Simulation summary

- In₄Al₃As₂P₅ in R3m, no. 160: DFT (PBEsol) (remark: without LO-TO splitting) top optical phonon 441 cm⁻¹
- Ta₂V₃ in Fmmm, no. 69, pressurized to 12 GPa: DFT (PBEsol) (remark: without LO-TO splitting) top optical phonon 278 cm⁻¹
- HfSiC₂ in R3m, no. 160: SevenNet-0 (machine-learned potential) (remark: without LO-TO splitting) top optical phonon 775 cm⁻¹
- TaV₂C₂ in R3̄m, no. 166, keeping the HfV₂C₂ lattice: DFT (PBEsol) (remark: without LO-TO splitting) top optical phonon 622 cm⁻¹
- YAl₂B₂N₅ in Imm2, no. 44: PET-OMat-S (machine-learned potential) (remark: without LO-TO splitting) top optical phonon 909 cm⁻¹
- FeB₂O₄ in C2/c, no. 15: DFT (PBEsol) (remark: not the ground state; without LO-TO splitting) top optical phonon 1104 cm⁻¹
- Ba₂SrLa₃Ca₆ in I4mm, no. 107, biaxially strained by +3% in the (110) plane, cell otherwise fixed: CHGNet 0.3.0 (machine-learned potential) (remark: without LO-TO splitting) top optical phonon 119 cm⁻¹
- Zr₂CoSi₂ in C2/m, no. 12, uniaxial strain ∥ [100]: -1%: PET-OMat-S (machine-learned potential) (remark: without LO-TO splitting) top optical phonon 409 cm⁻¹
- Cd2HgZnSe4 in Cm, +1.6% biaxial strain in the (001) plane, other dimensions held: PET-OMat-S (machine-learned potential) (remark: without LO-TO splitting) top optical phonon 179 cm⁻¹
- Cd₄SSe₃ in Pm, no. 6, -0.8% equibiaxial strain in (001): r2SCAN meta-GGA (remark: without LO-TO splitting) top optical phonon 265 cm⁻¹
- half-Heusler TiIrAs: optB88-vdW (remark: without LO-TO splitting) top optical phonon 238 cm⁻¹
- MgHg₄Se₅ in R3m, no. 160: r2SCAN meta-GGA (remark: without LO-TO splitting) top optical phonon 285 cm⁻¹
- Hf3AgGa2 in P4/mmm: HSE06 hybrid DFT (remark: without LO-TO splitting) top optical phonon 200 cm⁻¹
- CdZn₃S₃Se in Pmm2, no. 25: WC (remark: without LO-TO splitting) top optical phonon 335 cm⁻¹
- Fr₄Na₄Te₃Se in I4mm, no. 107, uniaxial strain ∥ [110]: +1%: HISS (remark: without LO-TO splitting) top optical phonon 185 cm⁻¹
- InAlP₂ in I4̄2d, no. 122, -1.5% equibiaxial strain in (001): PET-OMat-S (machine-learned potential) (remark: without LO-TO splitting) top optical phonon 437 cm⁻¹
- W₂SnS₃Se₃ in Cm, no. 8, -0.8% equibiaxial strain in (001): PET-OMat-S+D3(BJ) (machine-learned potential) (remark: without LO-TO splitting) top optical phonon 355 cm⁻¹
- Ba₂ReH₇ in Cm, no. 8: r2SCAN meta-GGA (remark: without LO-TO splitting) top optical phonon 2009 cm⁻¹
- PdIn₂ in I4/mcm, no. 140: PET-OMat-S (machine-learned potential) (remark: without LO-TO splitting) top optical phonon 175 cm⁻¹
- NbCdI4 in C2/m, on the lattice of VCdI4: r2SCAN+D3(BJ) (remark: doubtful: the cells may be in different spin or electronic states, so their differences needn't come from the stated change; without LO-TO splitting) top optical phonon 202 cm⁻¹
- RhSn₂ in Fm3̄m, no. 225: PET-OMAD-S (machine-learned potential) (remark: without LO-TO splitting) top optical phonon 161 cm⁻¹
- Ru₂Pt₃ in R3̄m, no. 166, +0.8% equibiaxial strain in (0001): r2SCAN meta-GGA (remark: without LO-TO splitting) top optical phonon 266 cm⁻¹
- In2Ga2AsSb3 in Pmm2, -2% biaxial strain in the (100) plane: r2SCAN meta-GGA (remark: without LO-TO splitting) top optical phonon 226 cm⁻¹
- KAgPCl₆ in C2, no. 5: r2SCAN meta-GGA (remark: without LO-TO splitting) top optical phonon 388 cm⁻¹
- Be2PbZnTe4 in P3m1, on the lattice of Be2HgZnTe4: r2SCAN meta-GGA (remark: without LO-TO splitting) top optical phonon 488 cm⁻¹
- CdPbGeO₄ in Pmc2₁, no. 26, -0.8% equibiaxial strain in (100): DFT (PBEsol) (remark: without LO-TO splitting) top optical phonon 503 cm⁻¹
- CaS₃ (calcium trisulfide) in Aea2, no. 41, -1.5% equibiaxial strain in (001): r2SCAN meta-GGA (remark: without LO-TO splitting) top optical phonon 494 cm⁻¹
- Zr3N2 in R-3m, at 4.5 GPa: PET-OMat-S (machine-learned potential) (remark: without LO-TO splitting) top optical phonon 478 cm⁻¹
- wurtzite boron monoarsenide, +0.5% equibiaxial strain in (101̄0): DFT (PBEsol) (remark: without LO-TO splitting) top optical phonon 692 cm⁻¹ [experimental value: unstrained BAs (zinc blende, F-43m): highest zone-centre phonon = 697.7 cm⁻¹ (single crystal, Raman spectroscopy)]
- Hf2MoCu in P4/mmm: HSE06 hybrid DFT (remark: without LO-TO splitting) top optical phonon 203 cm⁻¹
- TiMo₃ in Fm3̄m, no. 225: HSE06 hybrid DFT (remark: without LO-TO splitting) top optical phonon 310 cm⁻¹
- Sr₃TiAl₂O₉ in P3̄m1, no. 164, +1% equibiaxial strain in (0001): DFT (PBEsol) (remark: without LO-TO splitting) top optical phonon 735 cm⁻¹